Computed values

compound  space group  case  method  volume [Å^3/atom]  expt.
TaW2  I4/mmm  -  rev-vdW-DF2  16.5  -
aluminum arsenide (AlAs)  -  at 2 GPa  GFN1-xTB (tight binding)  21.1  AlAs (F-43m) at ambient pressure: volume 22.67 Å³/atom (diffraction)